## ordered Cs0.5Rb0.5NaCdO2 (Cm)
LDA results
enthalpy of formation: -1.30 eV/atom

## ordered KSe0.5S0.5 (P63mc), (0001) plane strained biaxially by +4.5%
HSE06 results
calculated minimum direct band gap: 2.255 eV

## MgSnZn2Te4 (C2/m), using the CdSnZn2Te4 cell parameters
r²SCAN results
lowest ω_opt(Γ) (< 0 if imaginary): 19.77 1/cm

## Ti2As (P4/nmm)
mBEEF results
V/N: 15.7 Å³ per atom

## Ta2Au (I4/mcm)
r²SCAN results
product of resistivity and electron mean free path along the c direction: 11.67 10⁻¹⁶ Ω m²

## Ba2AuSb (Fm-3m)
r²SCAN results
lowest ω_opt(Γ) (< 0 if imaginary): 40.16 1/cm
lattice thermal conductivity at 300 K, averaged over x, y and z: 0.603 W m⁻¹ K⁻¹
directionally averaged lattice thermal conductivity at 300 K without isotope scattering: 0.603 W m⁻¹ K⁻¹

## Ga5As4Sb (R3m), at 6 GPa
PBE0 results
calculated E_gap: 1.54 eV

## ordered BaZr0.5Ti0.5O3 (Fm-3m)
TM results
calculated E_gap: 2.46 eV
experiment: BaZr0.5Ti0.5O3 (alloy, Pm-3m): band gap 3.3 eV (diffuse reflectance)

## La2Ag4ZnIn3 (Amm2), under +2.25% shear between [100] and [010]
HSE12 results
remark: doubtful
density of states within about 0.2 eV of the Fermi energy: 0.435 states/eV per atom

## CaWO4 (I41/a)
r²SCAN-L results
V/N: 13.0 Å³ per atom
experiment: volume 13.02 Å³/atom (298 K, diffraction)

## Be2CuScTe4 (I-42m)
PET-OMat-S (machine-learned potential) results
elastic constant C44: 15.86 GPa
ν (Hill average): 0.355
polycrystalline longitudinal sound velocity: 3.762 km s⁻¹
transverse elastic wave velocity in the polycrystal: 1.783 km s⁻¹
θ_D from the mean sound velocity: 199.8 K

## BSe (R-3m)
DD-r²SCANH results
calculated minimum direct band gap: 4.128 eV